Calculated properties

We ran LDA on CsCl-type TiFe and found that its formation energy is -0.5 eV/atom. When TiFe (Pm-3m) is measured, the formation enthalpy is -45 kJ/mol (298 K, solution calorimetry in liquid Al). When PbSi₅C₂Ge₄ (#8) is calculated with GFN1-xTB (tight binding), the lowest optical phonon at the zone centre (negative if imaginary) is 61.33 cm⁻¹.